First-principles data

vanadium carbide (VC) in P63/mmc, starting prototype: wurtzite; PET-MAD-S 1.6 (machine-learned potential); volume per atom 10.5 Å³ per atom [experiment: VC (Fm-3m): volume 9.14 Å³/atom (diffraction)]
SnSi3C2Ge2 in Pm, -1.6% biaxial strain parallel to (010); DFT (r2SCAN); volume per atom 16.2 Å³ per atom
SbBP2 in P3m1; DFT (PBE); volume per atom 20.2 Å³ per atom
ZrNiSi2 in Pmc21, +0.5% biaxial strain in the (100) plane; DFT (r2SCAN); volume per atom 15.1 Å³ per atom
HfSSe in P3m1, P3m1-type order, 50% pairs of dissimilar atoms; PBE+D3(BJ); volume per atom 22.9 Å³ per atom
ruthenium nickel silicide (RuNi3Si8) in Cmmm; GFN1-xTB (tight binding); volume per atom 15.2 Å³ per atom
tantalum tungsten carbide (Ta5W2C7) in R-3m, under an applied pressure of 2.5 GPa; PET-OMAD-S (machine-learned potential); volume per atom 10.7 Å³ per atom
Sn5S2SeTe2 in I4mm; optB88-vdW; volume per atom 30.9 Å³ per atom
Hf2Ge in I4/mcm, -1.5% biaxial strain in the (100) plane; PET-MAD-S 1.6 (machine-learned potential); volume per atom 18.7 Å³ per atom
hafnium niobium tantalum silicide (Hf2NbTaSi4) in Pmmm, under an applied pressure of 12 GPa; DFT (r2SCAN); volume per atom 15.4 Å³ per atom
thorium ruthenium silicide (ThRu3Si2) in P6/mmm; PET-OMat-S (machine-learned potential); volume per atom 16.6 Å³ per atom
intermetallic Y3Cu2 in P63/m, +3% biaxial strain parallel to (11-20); DFT (PBEsol); volume per atom 23.6 Å³ per atom
SiSn in I-4m2; DFT (PBE); volume per atom 21.9 Å³ per atom
yttrium scandium indium nitride (YScInN3) in Imm2; DFT (r2SCAN); volume per atom 12.9 Å³ per atom
CdZnO2 in P3m1, -0.75% biaxial strain in the (0001) plane; DFT (PBEsol); volume per atom 13.8 Å³ per atom
intermetallic TiTa2W3 in P2/m, +1.2% biaxial strain parallel to (100); DFT (r2SCAN); volume per atom 16.8 Å³ per atom
GeCSi4N8 in R3m; GFN1-xTB (tight binding); volume per atom 9.3 Å³ per atom
In2Ga3P2As3 in Imm2, under an applied pressure of 1 GPa; PET-OMat-S (machine-learned potential); volume per atom 24.4 Å³ per atom
Mo10Ge3Si3 in Fmm2, -0.8% uniaxial strain along [100]; MACE-MPA-0 (machine-learned potential); volume per atom 14.5 Å³ per atom
TaV2CN2 in Amm2, -2.4% biaxial strain in the (001) plane; DFT (PBE); volume per atom 9.3 Å³ per atom
SiGe in P1, under an applied pressure of 10 GPa; SevenNet-0 (machine-learned potential) (remark: doubtful); volume per atom 18.2 Å³ per atom
Ti2Pt2GeSi in R3m, +1.6% biaxial strain in the (0001) plane; MACE-MPA-0 (machine-learned potential); volume per atom 17.8 Å³ per atom
ZnSbBiSe in P4/nmm, at 3 GPa; CHGNet 0.3.0 (machine-learned potential); volume per atom 24.5 Å³ per atom
intermetallic TaWRe in Amm2; DFT (r2SCAN); volume per atom 16.1 Å³ per atom
gallium aluminum nitride (Ga2AlN3) in P3m1; PET-OMAD-S (machine-learned potential); volume per atom 11.1 Å³ per atom
hafnium zirconium titanium oxide (Hf2ZrTiO8) in Pm, -1.6% biaxial strain parallel to (001); DFT (PBEsol); volume per atom 10.8 Å³ per atom
intermetallic WMo in Cmmm; EAM (force field); volume per atom 15.8 Å³ per atom
intermetallic NiRu3Al3 in Cm; DFT (PBEsol); volume per atom 13.0 Å³ per atom
Ba3HfZr2O9 in Cmmm; SevenNet-0 (machine-learned potential); volume per atom 15.2 Å³ per atom
B2 RhAl in Pm-3m; DFT (PBEsol); volume per atom 13.1 Å³ per atom
intermetallic AgAuSn8 in C222; DFT (r2SCAN); volume per atom 25.6 Å³ per atom
titanium hafnium oxide (TiHfO4) in Cmmm; WC; volume per atom 11.4 Å³ per atom